Calculated properties

Crystal	Symmetry	System	Functional	Remark	Result	experiment
WTiV$_{2}$O$_{8}$	P2/m	uniaxial [001] strain of +3%, laterally clamped	MACE-MPA-0 (machine-learned potential)	-	strain energy 6.732 meV/atom; uniaxial stress σ (positive in tension) 6.261 GPa	-
stishovite (silicon dioxide)	-	at p = 4 GPa	PET-OMat-S (machine-learned potential)	-	average volume per atom 8 Å3/atom	SiO2 (P42/mnm) at ambient pressure: volume = 7.75 Å³/atom (diffraction)
rhombohedral barium titanium oxide	-	-	PBE	-	average volume per atom 14 Å3/atom	volume = 12.83 Å³/atom (diffraction)
Ba$_{2}$PCl	R$\bar{3}$m	+0.8% uniaxial strain parallel to [11$\bar{2}$0]	PBEsol	-	average volume per atom 34 Å3/atom	unstrained Ba2PCl (R-3m): volume = 35.15 Å³/atom (diffraction)
LiCuInS$_{3}$	Imm2	-	PBE	-	longest center-to-vertex distance in the Cu coordination polyhedron 2.330 Å	-
indium(III) antimonide	-	-	PBE+D3(BJ)+SOC	without LO-TO splitting	ω$_{max}$(Γ) 173 cm^-1	highest zone-centre phonon = 180 cm⁻¹ (zinc blende, Raman spectroscopy)
δ-AuSn	-	-	PBEsol	-	electronic density of states near the Fermi level (within about 0.2 eV) 0.317 states/eV per atom; average electron speed at the Fermi level 11.41 10⁵ m/s; Drude plasma energy ħω_p averaged over directions 7.374 eV; bare in-plane plasma frequency ω$_{p}$,ab 7.592 eV; unscreened plasma frequency along c 6.916 eV; mean ρ$_{0}$ × λ over crystal directions 10.90 10⁻¹⁶ Ω m²	-
In$_{2}$GaP$_{3}$	Cm	ordered Cm structure	LDA	-	formation enthalpy -0.3 eV per atom	-
In₂SSeTe	-	2D slab	PBE+SOC	-	electronic density of states near the Fermi level (within about 0.2 eV) 0.220 states/eV per atom	-
c-boron monophosphide	-	+3% equibiaxial strain in (001), other strain components zero	GW (G0W0@PBE)	-	theoretical energy gap 1.6 eV	unstrained BP (adamantine, F-43m): band gap = 2.0 eV (300 K)
NbW$_{3}$Se$_{6}$Te$_{2}$	Pm	-0.8% uniaxial strain parallel to [010]	optB88-vdW	-	strain energy 0.690 meV/atom; uniaxial stress σ (positive in tension) -1.159 GPa	-
ordered Hf$_{0.75}$Zr$_{0.25}$O$_{2}$	P$\bar{4}$m2	ε$_{biax}$ = +1.6% in the (100) plane	PBEsol	-	electron effective mass m* 0.97 mₑ	-